Simulation summary

With GGA-PBEsol, we obtain for LaPt2GeSi [Pmm2] (+3% biaxial strain in the (100) plane) a density of states within about 0.2 eV of the Fermi energy of 0.557 states/eV per atom, a strain energy Es of 22.68 meV per atom and an average in-plane normal stress (+ tensile, − compressive) of 6.168 GPa.
Calculations on Ca2H3NO6 [P-62m] with HSE yield a calculated bandgap energy of 4.69 eV.
With PET-OMat-S+D3(BJ) (machine-learned potential), we obtain for InGa3Se3S [P3m1] a minimum optical phonon frequency ω_min at the Γ point (imaginary modes negative) of 21.00 cm-1.
Calculations on YSc2Ga2N5 [R-3m] (lattice parameters set to YSc2In2N5 values) with r²SCAN yield a calculated bandgap energy of 1.45 eV.
Calculations on Ta3Co2NiSi3 [P3m1] with PET-OMat-S (machine-learned potential) yield a formation energy of -0.32 eV atom⁻¹.
With GGA-PBEsol, we obtain for lead zirconate [Amm2] (+3% (100) biaxial strain, out-of-plane dimension fixed) a mean nearest-neighbour distance of 2.097 angstrom, a minimum first-shell distance around Pb of 2.326 angstrom and a maximum first-shell bond length around lead of 2.646 angstrom.
Calculations on Ir2Pd4Ge2Si [Pm] with PET-OMat-S (machine-learned potential) yield a polycrystalline shear modulus in the Voigt-Reuss-Hill approximation of 41.69 GPa and a modulus of elasticity (Hill average) of 115.1 GPa.
With r²SCAN, we obtain for a freestanding sheet of bismuth sulfide (in-plane εxx = εyy = -2%) an electron affinity of 4.95 eV.
With rigid-ion Morse (force field), we obtain for anatase-type tin dioxide (ε_biax = -4.5% in the (100) plane) a volume of 12.3 Å^3/atom. Experimentally, unstrained SnO2 (P42/mnm) has a volume of 11.91 Å³/atom (diffraction).
With SevenNet-0 (machine-learned potential), we obtain for Hf5TaN6 [Amm2] (ε_biax = +0.8% in the (001) plane) a volume of 11.6 Å^3/atom.
Calculations on layered double perovskite BaLaCo2O6 with r²SCAN (remark: doubtful) yield a magnetic moment of 0.47 Bohr magnetons per atom. As measured, it has a saturation moment per atom of 0.4 μB (5 K, SQUID magnetometry).
With PET-OMAD-S (machine-learned potential), we obtain for ordered In0.2Sc0.6Al0.2N [Cm] a volume of 10.9 Å^3/atom.